| Formula | Space group | Case | Functional | Calculated band gap [eV] | expt. |
|---|---|---|---|---|---|
| PtPd3P | C2/m, #12 | biaxially strained by +1% in the (001) plane | SCAN | 0.00 | - |
| KLiTlAs | R3m, #160 | - | MN12-SX | 0.98 | - |
| Y3Fe2Au | P4/mmm, #123 | using the Y3Ru2Au cell parameters | DFT (LDA) | 0.00 | - |
| C12H4I4Se2S4 | P-1, #2 | at 8 GPa | DFT (LDA) | 0.00 | - |
| carbon disulphide | P42/mnm, #136 | at 1.5 GPa | DFT-HSE06 | 3.21 | - |
| Sn2Te3 | P1, #1 | biaxially strained by +1% in the (001) plane | SOGGA | 0.22 | - |
| Sn2Ge2SeTe3 | Cm, #8 | [010], [001] shear strain component = +1.5% | PBEsol+SOC | 0.20 | - |
| SrCaPdNiAs4 | P1, #1 | +1% [100] uniaxial strain, lateral dimensions fixed | DFT-r2SCAN | 0.00 | - |
| barium dititanate | C2/m, #12 | at 12 GPa | r2SCANh | 3.09 | BaTi2O5 (C2) at ambient pressure: band gap = 3.4 eV (single crystal, optical absorption edge) |
| Cd2SnPbP3As | P1, #1 | using the Cd2SnPbP3Sb cell parameters | DFT-HSE06 | 0.15 | - |
| Co3PdGe4 | C2/m, #12 | - | DFT-r2SCAN | 0.00 | - |
| Mg2NiAg | Fm-3m, #225 | - | DFT-HSE06 | 0.00 | - |